First-principles data

monoclinic AlBiSi2 (space group C2/m, No. 12) | r2SCAN+rVV10 | calculated Eg: 0.0 eV
trigonal BaBi2O6 (space group P-31m, No. 162) | HSE06 | calculated Eg: 2.8 eV [measured: band gap 2.6 eV (powder, 295 K, diffuse reflectance)]